Computed values

- Ge2Y2Te5 (space group P-3m1), +3% biaxial strain in the (0001) plane: HSE06@PBE calculated minimum vertical band gap 1.140 eV
- SrMgGe (strontium magnesium germanide) (space group F4̄3m): vdW-DF-cx B0 36 GPa
- Ni-In compound Ni₂In₃ (space group P3̄m1), -1% biaxial strain in the (0001) plane: PBE average volume per atom 18.0 Å^3/atom; vs lab value: unstrained Ni2In3 (P-3m1): volume 17.65 Å³/atom (diffraction)
- Sr-Mg-Bi compound SrMg₂Bi₂ (space group P3̄m1), -2.4% uniaxial strain along [11-20]: LDA calculated minimum vertical band gap 0.577 eV
- ordered Mg₀.₅Zn₀.₅O (space group C2/m), +2% uniaxial strain along [010]: PBEsol (remark: without LO-TO splitting) highest phonon wavenumber at q = 0 (without LO–TO splitting) 562 1/cm
- Fe-Co-Ni compound Fe₂Co₃Ni₃ (space group P4̄m2), +2.25% biaxial strain in the (001) plane: MACE-MPA-0 (machine-learned potential) energy relative to the unstrained structure 6.137 meV/atom, mean in-plane normal stress in the tension-positive convention 3.773 GPa
- ordered MgSn₀.₅Ge₀.₅N₂ (space group Pc), +1.5% biaxial strain in the (100) plane: PBE harmonic average of the effective mass of holes over crystal directions 0.486 m0, energy relative to the unstrained structure 4.797 meV/atom, mean in-plane normal stress in the tension-positive convention 3.911 GPa
- 2H-CuInO2 (space group P63/mmc): vdW-DF2 (remark: doubtful) Hill shear modulus 33.40 GPa, polycrystalline Young's modulus (Hill) 90.14 GPa, elastic stiffness constant C11 144.4 GPa, elastic stiffness constant C12 57.76 GPa, elastic stiffness constant C13 69.73 GPa, elastic stiffness constant C33 245.5 GPa
- ordered W₀.₅Mo₀.₅O₃ (space group Amm2), +3% biaxial strain in the (001) plane: LDA (remark: doubtful: the gap is so narrow that the bands may be crossed or inverted) calculated VBM–CBM gap 0.05 eV
- Pb₃V₂O₇ (lead vanadium oxide) (space group I4/mmm): LAK (remark: doubtful: it includes the strain energy of another functional's geometry) heat of formation -1.99 eV atom⁻¹
- ordered Ta₁.₅Nb₀.₅O₅ (space group Pmm2), +1.5% uniaxial strain along [001]: PET-OMat-S (machine-learned potential) average volume per atom 12.9 Å^3/atom
- Ba₂YAg₃O₆ (barium yttrium silver oxide) (space group P4/mmm): PW91 (remark: doubtful: it includes the strain energy of another functional's geometry) heat of formation -1.69 eV atom⁻¹